Computed values

compound	symmetry	functional	atomic volume [Å^3/atom]	expt.
monoclinic C6Cl2N2S4	#14	r²SCAN+D4	17	volume 16.90 Å³/atom (293 K, diffraction)
trigonal Bi2Se3	#164	PBEsol+D3(BJ)	28	Bi2Se3 (R-3m): volume 28.38 Å³/atom (diffraction)